formula, space group, case, theory, calculated VBM–CBM gap [eV], observed
Ta4Ti3, P6/mmm, -, HSE, 0.00, -
Na2LiZr3Rh3Sn3, Imm2, -, HISS, 1.64, -
nickel diantimonide, Fm-3m, -, WC, 0.00, -
strontium metatantalate, C2/m, -, LDA, 4.03, "SrTa2O6 (Pnma): band gap 4.4 eV (powder, diffuse-reflection absorption spectroscopy)"
α-bismuth telluride, -, P = 6 GPa, HSE06+D3(BJ), 0.55, "Bi2Te3 (rhombohedral tetradymite, R-3m) at ambient pressure: band gap 0.15 eV (spectroscopy)"
beta-molybdenum monoboride, -, +3.6% isotropic strain within the (100) plane, WC, 0.00, "unstrained MoB (β, Cmcm): band gap 0 eV (metallic, no gap)"
Pt2B, Fm-3m, -, HISS, 0.00, -
NbAu3, P63/mmc, -, HSE, 0.00, -